First-principles data

When Pb2Fe2OS2F2 [I4/mmm] (at 6 GPa) is calculated with r2SCAN (remark: doubtful: two programs disagree under PBEsol), the spin polarisation near the Fermi level is -97.72 % and the largest spin moment on one atom is 3.387 μB.
When ScNi4Cu [F-43m] is calculated with PBEsol, the lowest optical phonon at the zone centre (negative if imaginary) is 116.4 cm⁻¹.
We ran WC on α-aluminum (-3.6% uniaxial strain along [111]) and found that its resistivity times mean free path, ρλ (in the basal plane) is 4.883 10⁻¹⁶ Ω m² and its resistivity times mean free path, ρλ (along c) is 5.336 10⁻¹⁶ Ω m².
When ScTlGeF6 [P312] is calculated with PBEsol (remark: doubtful: the cell is unstable against strain in DFT), the elastic constant C11 is 32.38 GPa, the elastic constant C12 is 76.61 GPa, the elastic constant C13 is 20.54 GPa, the elastic constant C33 is 26.13 GPa and the elastic constant C44 is 9.85 GPa.
When RbSnSb [P3m1] is calculated with HSE06, the calculated smallest direct gap is 0.537 eV.
When ordered Hf0.5Ti0.5W2 [F-43m] is calculated with HSE06, the volume is 17.6 Å³/atom.
We ran PBEsol on Ga5AlN2P4 [P3m1] (on the lattice of Ga5AlN2As4) and found that its lowest optical phonon at the zone centre (negative if imaginary) is 50.37 cm⁻¹.
We ran HSE06 on HfAu2In [P4/mmm] and found that its calculated band gap is 0.00 eV.
When rock-salt gallium(III) nitride [Fm-3m] is calculated with DD-r2SCANH, the calculated band gap is 2.14 eV. Measurements on GaN (phase not stated) find a band gap of 3.4 eV (direct, approximate).
We ran r2SCAN on Cs2NaZnF6 [Fm-3m] (at 4 GPa) (remark: without LO-TO splitting) and found that its top optical phonon is 437 cm-1.
We ran GW (G₀W₀@PBE) on ordered CaAs0.25P2.75 [P1] (+2% biaxial strain in the (100) plane, other dimensions held) and found that its calculated smallest direct gap is 1.978 eV.
We ran HISS on ZnAl2Se4 (zinc aluminum selenide) [P-42m] (+1.5% uniaxial strain along [110]) and found that its volume is 23.9 Å³/atom. When unstrained ZnAl2Se4 (I-4) is measured, the volume is 23.58 Å³/atom (diffraction).
When W2IrCo [P4/mmm] is calculated with PBEsol, the density of states within about 0.2 eV of the Fermi level is 0.599 states/eV per atom, the mean Fermi velocity is 5.073 10⁵ m/s, the shear modulus (Hill average) is 172.0 GPa, the Young's modulus (Hill average) is 440.0 GPa, the elastic constant C11 is 663.7 GPa and the elastic constant C12 is 104.2 GPa.
When YCuMnGe2 [I-4m2] (+0.75% uniaxial strain along [110]) is calculated with PBEsol, the density of states within about 0.2 eV of the Fermi level is 0.525 states/eV per atom, the spin polarisation near the Fermi level is -26.51 %, the largest spin moment on one atom is 2.895 μB, the energy relative to the unstrained cell is 0.361 meV/atom and the uniaxial stress, positive in tension is 0.948 GPa.
We ran PBEsol on Ti5Ag3 [P-4m2] and found that its volume is 16.3 Å³/atom.
When Ba2Mg2SiGe [Pmc21] is calculated with r2SCAN (remark: without LO-TO splitting), the top optical phonon is 257 cm-1.
When LaSnSiSb [Pmmm] is calculated with HSE06 (remark: doubtful), the density of states within about 0.4 eV of the Fermi level is 0.512 states/eV per atom.
When Ti3Ir2In3 [P-62m] is calculated with SevenNet-l3i5 (machine-learned potential), the shear modulus (Hill average) is 26.08 GPa, the Young's modulus (Hill average) is 72.66 GPa, the elastic constant C11 is 155.0 GPa, the elastic constant C12 is 113.0 GPa, the elastic constant C13 is 87.70 GPa and the elastic constant C33 is 138.8 GPa.
When NbFeNiSi2 [I-4m2] is calculated with PBEsol, the density of states within about 0.2 eV of the Fermi level is 0.584 states/eV per atom, the shear modulus (Hill average) is 102.9 GPa, the Young's modulus (Hill average) is 266.4 GPa, the elastic constant C11 is 325.2 GPa, the elastic constant C12 is 162.8 GPa and the elastic constant C13 is 151.8 GPa.
We ran LDA on AgZn2GaTe4 [I-42m] and found that its volume is 27.9 Å³/atom.
We ran MACE-MPA-0 (machine-learned potential) on Sb2Te5 [Fdd2] and found that its volume is 43.3 Å³/atom.
We ran PBEsol on ordered AlTa0.5Nb0.5O4 [Immm] and found that its volume is 10.3 Å³/atom.
When Sc3Rh2Zn [P4/mmm] is calculated with MS-PBEl, the volume is 17.5 Å³/atom.
When InGa4AlP6 [P3m1] is calculated with r2SCAN (remark: without LO-TO splitting), the top optical phonon is 452 cm-1.
We ran WC on Cu2CdSiS2Te2 [C2] (remark: doubtful: it includes the strain energy of another functional's geometry) and found that its energy of formation is -0.30 eV/atom.
When Cs3H2F [Immm] (-0.75% biaxial strain in the (001) plane) is calculated with PBEsol+D3(BJ), the volume is 26.8 Å³/atom.
We ran MACE-MPA-0 (machine-learned potential) on HfRuCuSi2 [I-4m2] (+2.25% biaxial strain in the (001) plane, other dimensions held) and found that its lowest optical phonon at the zone centre (negative if imaginary) is 73.06 cm⁻¹.
When Al4NAs3 [Amm2] (+1.5% biaxial strain in the (001) plane) is calculated with HSE06 (remark: doubtful), the calculated band gap is 0.22 eV.
When WTiGeSi3 [P4/mmm] is calculated with r2SCAN, the calculated band gap is 0.00 eV.
When CdI2-type hafnium diselenide is calculated with r2SCAN+D3(BJ), the highest zone-centre vibration of the computed cell is 222.9 cm⁻¹.
We ran LDA on CaSn2Se3 [P-3m1] and found that its lowest optical phonon at the zone centre (negative if imaginary) is 60.90 cm⁻¹.
When NaLiMgTe2 [P3m1] is calculated with DD-RSH-CAM, the calculated smallest direct gap is 3.087 eV.